DFT (PBEsol) gives famatinite (Cu3SbS4) (+2% (001) biaxial strain) an average volume per atom of 19.2 Å³ per atom. In experiments on unstrained Cu3SbS4 (I-42m), the volume is 19.55 Å³/atom (diffraction).
r2SCAN+D3(BJ) predicts that Mg1 O2 Sn1 (space group No. 99) has an average volume per atom of 17.0 Å³ per atom.
DFT (PBEsol) predicts that CuPt-ordered InP0.5As0.5 (+1% [0001] uniaxial strain) has an average volume per atom of 26.9 Å³ per atom.
SevenNet-0 (machine-learned potential) predicts that tetragonal perovskite barium titanate (-3% [001] uniaxial strain) has an average volume per atom of 13.3 Å³ per atom. Measurements on unstrained BaTiO3 (P4mm) find a volume of 12.81 Å³/atom (298 K, diffraction).